Simulation summary

Crystal, Symmetry, Method, Remark, Computed energy band gap [eV], expt.
chalcopyrite CdSiAs2, I-42d, G0W0 with spin-orbit coupling, -, 1.45, band gap = 1.55 eV
triclinic CuMo₂O₆ (copper molybdenum oxide), P1̄, r2SCAN+U, -, 0.00, -
tetragonal Ba₄As₂Se, I4̄2d, r2SCANh, -, 1.99, -
orthorhombic PbB₄O₇, Pmn2₁, DD-RSH-CAM with spin-orbit coupling, -, 6.37, -
monoclinic TiMoTe₄ (titanium molybdenum telluride), C2/m, DFT-HSE06, -, 0.00, -
monoclinic Gd₁₂Ga₄O₂₃ (gadolinium gallium oxide), Pm, DFT-HSE06, -, 3.60, -
triclinic KNaBiS₂ (potassium sodium bismuth sulfide), P1̄, DD-r2SCANH with spin-orbit coupling, -, 2.17, -
InAs3O9, Pna21, DFT-HSE06, -, 4.71, -
monoclinic ordered LiBaMgAlGe₀.₅Si₀.₅N₄, C2, DD-r2SCANH with spin-orbit coupling, -, 4.29, -
orthorhombic ordered Cs₂In₁.₅Al₀.₅SiP₄, P222, r2SCAN+rVV10, -, 1.90, -
cubic ordered CdTe₀.₂₅Se₀.₇₅, P4̄3m, HSE06+D3, -, 1.46, -
trigonal Ni₈Rh₄GeSb₈Te₇, P3m1, DFT-r2SCAN, -, 0.00, -
trigonal OsC₃O₃ClF, P3₁, PBE0, -, 5.37, -
monoclinic Cs₂GeSe₃, C2/m, DFT-HSE06, -, 2.67, -
tetragonal Be₄GeS₆, I4̄2d, DFT-HSE06, -, 3.31, -
tetragonal K₃WO₅ (potassium tungsten oxide), P4/nmm, r2SCAN+U, -, 1.94, -
orthorhombic Cs₅As₃O₁₀, P2₁2₁2₁, DFT-HSE06, -, 5.33, -
tetragonal SiAs₂Te₄, P4₂/m, DFT-HSE06, -, 1.12, -
orthorhombic ordered Cs₀.₅Rb₀.₅SiTe₂, Fmm2, DFT-HSE06, -, 2.41, -
cubic Tb₃SbSe₃, I4₁32, DFT-HSE06, 4f levels left out, 0.75, -
rhombohedral Li₆BaHf₂Ti₆O₂₀, R3̄, r2SCAN+U, -, 4.02, -
monoclinic Ag₁₂Cd₆Sn₄TaMoTe₁₂Se₁₂, C2, DFT-HSE06, -, 0.34, -
CdZnP4, C2221, DFT-HSE06, -, 1.91, -
orthorhombic ReCu₃As₂Se₂, Cmm2, DFT-HSE06, -, 0.52, -